Simulation summary

According to SevenNet-0 (machine-learned potential), NbTiCa2O6 (#123) has an elastic stiffness constant C44 of 53.89 GPa.

At the GFN1-xTB (tight binding) level, SnC7 (#215) shows an elastic stiffness constant C44 of 232.8 GPa, a Hill-averaged Poisson ratio of 0.280, a H_V (empirical estimate) of 27.84 GPa, a polycrystalline longitudinal sound velocity of 10.36 km s⁻¹, a speed of sound (shear waves, polycrystal) of 5.733 km s⁻¹ and an elastic Debye temperature θ_D of 971.3 K.

According to SevenNet-l3i5 (machine-learned potential), ZnCr4GeC2 (#187) has an elastic stiffness constant C44 of 38.22 GPa.

At the PET-OMAD-S (machine-learned potential) level, Hg3SeTe2 (#156) shows an elastic stiffness constant C44 of 10.24 GPa, a Hill-averaged Poisson ratio of 0.373, a polycrystalline longitudinal sound velocity of 2.716 km s⁻¹, a speed of sound (shear waves, polycrystal) of 1.221 km s⁻¹ and an elastic Debye temperature θ_D of 128.2 K.

At the PET-OMat-S (machine-learned potential) level, HfEr (#187) shows an elastic stiffness constant C44 of 53.35 GPa, a Hill-averaged Poisson ratio of 0.190, a polycrystalline longitudinal sound velocity of 3.507 km s⁻¹, a speed of sound (shear waves, polycrystal) of 2.170 km s⁻¹ and an elastic Debye temperature θ_D of 241.2 K.

According to PET-OMat-S (machine-learned potential), Ga4B3Sb7 (#160) has an elastic stiffness constant C44 of 30.54 GPa, a Hill-averaged Poisson ratio of 0.257, a H_V (empirical estimate) of 5.091 GPa, a polycrystalline longitudinal sound velocity of 4.296 km s⁻¹, a speed of sound (shear waves, polycrystal) of 2.458 km s⁻¹ and an elastic Debye temperature θ_D of 279.1 K.

At the PET-MAD-S 1.6 (machine-learned potential) level, YSc2InN4 (I4/mmm) shows an elastic stiffness constant C44 of 127.3 GPa.

At the SevenNet-l3i5 (machine-learned potential) level, NbTaTiC3 (#107) shows an elastic stiffness constant C44 of 134.3 GPa, a Hill-averaged Poisson ratio of 0.251, a polycrystalline longitudinal sound velocity of 7.591 km s⁻¹, a speed of sound (shear waves, polycrystal) of 4.379 km s⁻¹ and an elastic Debye temperature θ_D of 650.5 K.

According to PET-MAD-S 1.6 (machine-learned potential), AlY2Sc3N6 (#156) has an elastic stiffness constant C44 of 115.4 GPa and a Hill-averaged Poisson ratio of 0.322.

According to Stillinger-Weber (force field), Hg4SSe2Te (#156) has an elastic stiffness constant C44 of 16.47 GPa, a Hill-averaged Poisson ratio of 0.348, a polycrystalline longitudinal sound velocity of 3.013 km s⁻¹, a speed of sound (shear waves, polycrystal) of 1.455 km s⁻¹ and an elastic Debye temperature θ_D of 159.2 K.

At the DFT-PBEsol level, MoZrN2 (#164) shows an elastic stiffness constant C44 of 234.4 GPa.

At the SevenNet-0 (machine-learned potential) level, B2SbAs (#115) shows an elastic stiffness constant C44 of 65.48 GPa, a Hill-averaged Poisson ratio of 0.317, a H_V (empirical estimate) of 7.682 GPa, a polycrystalline longitudinal sound velocity of 5.814 km s⁻¹, a speed of sound (shear waves, polycrystal) of 3.009 km s⁻¹ and an elastic Debye temperature θ_D of 396.9 K.

At the DFT-PBE level, titanium mononitride (TiN) shows an elastic stiffness constant C44 of 165.4 GPa, a Hill-averaged Poisson ratio of 0.223, a polycrystalline longitudinal sound velocity of 9.938 km s⁻¹, a speed of sound (shear waves, polycrystal) of 5.934 km s⁻¹ and an elastic Debye temperature θ_D of 920.4 K. Experimentally, it has a C44 of 163 GPa (cubic), a Poisson's ratio of 0.19 (cubic), a longitudinal speed of sound of 9.4 km/s (Brillouin scattering), a transverse speed of sound of 5.72 km/s (Brillouin scattering) and a Debye temperature of 636 K (B1, calorimetric, computed per mole of metal atoms only, low-temperature specific heat).

At the SevenNet-l3i5 (machine-learned potential) level, NbTeF2 (#123) shows an elastic stiffness constant C44 of 15.94 GPa, a Hill-averaged Poisson ratio of 0.320, a polycrystalline longitudinal sound velocity of 5.301 km s⁻¹, a speed of sound (shear waves, polycrystal) of 2.730 km s⁻¹ and an elastic Debye temperature θ_D of 318.5 K.

At the r2SCAN+rVV10 level, AlRu2Mo (#225) shows an elastic stiffness constant C44 of 124.9 GPa, a Hill-averaged Poisson ratio of 0.332, a polycrystalline longitudinal sound velocity of 6.453 km s⁻¹, a speed of sound (shear waves, polycrystal) of 3.236 km s⁻¹ and an elastic Debye temperature θ_D of 449.0 K.

According to DFT-r2SCAN, TiIr2Al (P4/mmm) (on the lattice of TiCo2Al) has an elastic stiffness constant C44 of 209.8 GPa.

According to SevenNet-0 (machine-learned potential), thallium bismuth sulfide (TlBiS2) (#194) has an elastic stiffness constant C44 of 12.65 GPa, a Hill-averaged Poisson ratio of 0.331, a polycrystalline longitudinal sound velocity of 2.750 km s⁻¹, a speed of sound (shear waves, polycrystal) of 1.383 km s⁻¹ and an elastic Debye temperature θ_D of 152.2 K.

At the DFT-r2SCAN level, rock-salt LaSe (Fm-3m) shows an elastic stiffness constant C44 of 18.01 GPa, a Hill-averaged Poisson ratio of 0.301, a polycrystalline longitudinal sound velocity of 4.342 km s⁻¹, a speed of sound (shear waves, polycrystal) of 2.317 km s⁻¹ and an elastic Debye temperature θ_D of 252.5 K. In experiments on it, the Debye temperature is 231 K (calorimetric, low-temperature specific heat).

At the DFT-PBE level, platinum (Pt) shows an elastic stiffness constant C44 of 63.62 GPa. When it is measured, the C44 is 76.5 GPa (single crystal, 300 K).

According to PET-MAD-S 1.6 (machine-learned potential), Zr2HfN3 (#139) has an elastic stiffness constant C44 of 100.8 GPa, a Hill-averaged Poisson ratio of 0.241, a polycrystalline longitudinal sound velocity of 6.493 km s⁻¹, a speed of sound (shear waves, polycrystal) of 3.794 km s⁻¹ and an elastic Debye temperature θ_D of 547.3 K.

At the PET-MAD-S 1.6 (machine-learned potential) level, WZrTe8 (#89) shows an elastic stiffness constant C44 of 8.36 GPa.

According to PET-OMat-S (machine-learned potential), Ga2InBi3 (P-3m1) has an elastic stiffness constant C44 of 7.15 GPa.

According to PET-OMat-S (machine-learned potential), K3TaBi2O9 (P4/mmm) has an elastic stiffness constant C44 of 60.39 GPa, a Hill-averaged Poisson ratio of 0.187, a polycrystalline longitudinal sound velocity of 5.680 km s⁻¹, a speed of sound (shear waves, polycrystal) of 3.525 km s⁻¹ and an elastic Debye temperature θ_D of 471.7 K.

According to DFT-r2SCAN, CsCl-type RuHf has an elastic stiffness constant C44 of 87.74 GPa, a Hill-averaged Poisson ratio of 0.279, a polycrystalline longitudinal sound velocity of 5.092 km s⁻¹, a speed of sound (shear waves, polycrystal) of 2.818 km s⁻¹ and an elastic Debye temperature θ_D of 365.2 K.